Calculations on Ag2HgSiOTe3 (Cm) with BEEF-vdW (remark: doubtful: it includes the strain energy of another functional's geometry) yield a formation energy of -0.3 eV/atom.
Calculations on tetragonal V3Mo2Rh (No. 123) with PET-OMat-S (machine-learned potential) yield a formation energy of -0.2 eV/atom.
With DFT (PBEsol), we obtain for Hf2N (Pnnm) a formation energy of -1.4 eV/atom.
Calculations on a 2D sheet of orthorhombic InPbClI2 (No. 63) (1 layer) with SOGGA (remark: doubtful: it includes the strain energy of another functional's geometry) yield a formation energy of -0.7 eV/atom.
With hybrid DFT (HSE06), we obtain for hexagonal Ru5Pt (No. 187) (remark: doubtful: it includes the strain energy of another functional's geometry) a formation energy of 0.0 eV/atom.
With PET-MAD-S 1.6 (machine-learned potential), we obtain for Ta5Rh (Cmmm) a formation energy of -0.2 eV/atom.
Calculations on monoclinic YNiZn3 (No. 11) with SevenNet-l3i5 (machine-learned potential) yield a formation energy of -0.4 eV/atom.
Calculations on hexagonal Cu12AlSn3 (No. 187) with DFT (PBEsol) yield a formation energy of -0.1 eV/atom.
With DFT (PBEsol), we obtain for tetragonal CaZrP (No. 129) a formation energy of -1.0 eV/atom.
Calculations on orthorhombic ordered PbSe0.5Te0.5 (No. 74) with vdW-DF2 yield a formation energy of -0.5 eV/atom.
Calculations on a 2D sheet of monoclinic ordered MoSe1.8Te0.2 (No. 8) (1 layer) with r2SCAN+D3(BJ) yield a formation energy of -0.6 eV/atom.
Calculations on monoclinic LaCO (No. 12) with MACE-MPA-0 (machine-learned potential) yield a formation energy of -2.0 eV/atom. Experiment gives LaCO (C2/m) a formation enthalpy of -1339 kJ/mol for La2O2C2 (CO equilibrium pressure over La2O3 + C).
Calculations on MgLaCu2Ga2 (P-3m1) with DFT (PBEsol) yield a formation energy of -0.4 eV/atom.
Calculations on monoclinic Ta4Nb2V (No. 11) with DFT (r2SCAN) (remark: doubtful: it includes the strain energy of another functional's geometry) yield a formation energy of 0.0 eV/atom.
With rev-vdW-DF2, we obtain for a 2D sheet of tetragonal Pd5SnSe2 (No. 139) (1 layer) (remark: doubtful: it includes the strain energy of another functional's geometry) a formation energy of -0.2 eV/atom.
With DFT (PBEsol), we obtain for Ti6AlAs2 (P-62m) a formation energy of -0.7 eV/atom.